Task: estimate the AM05 result for HfZrIr6B [F-43m] ((001) biaxial strain, ε = -1.5%).
Answer: density of states within about 0.2 eV of the Fermi level 0.379 states/eV per atom

Task: estimate the MACE-MPA-0 (machine-learned potential) result for SnGe8C [R3m].
Answer: shear modulus (Hill average) 28.32 GPa, Young's modulus (Hill average) 73.76 GPa, elastic constant C11 103.1 GPa, elastic constant C12 42.37 GPa, elastic constant C13 38.42 GPa and elastic constant C33 114.4 GPa

Q: What does SevenNet-l3i5 (machine-learned potential) give for Mg6Pd4ZnCdSi4 [Cm]?
A: The shear modulus (Hill average) is 26.14 GPa, the Young's modulus (Hill average) is 70.95 GPa, the Poisson's ratio (Hill average) is 0.357, the longitudinal speed of sound in a polycrystal is 4.747 km/s, the transverse speed of sound in a polycrystal is 2.236 km/s and the elastic Debye temperature is 290.8 K.

Q: What does DFT (PBEsol) give for lithium gallate [R-3m]?
A: The volume is 10.8 Å³ per atom.
Experiment gives LiGaO2 (Pna21) a volume of 10.75 Å³/atom (diffraction).